Formula  Symmetry  Functional  Heat of formation [eV atom⁻¹]  observed
SiC  P3m1, #156  PBEsol  0.46  SiC (F-43m): formation enthalpy = -73.1 kJ/mol (give or take 0.033, at 298 K)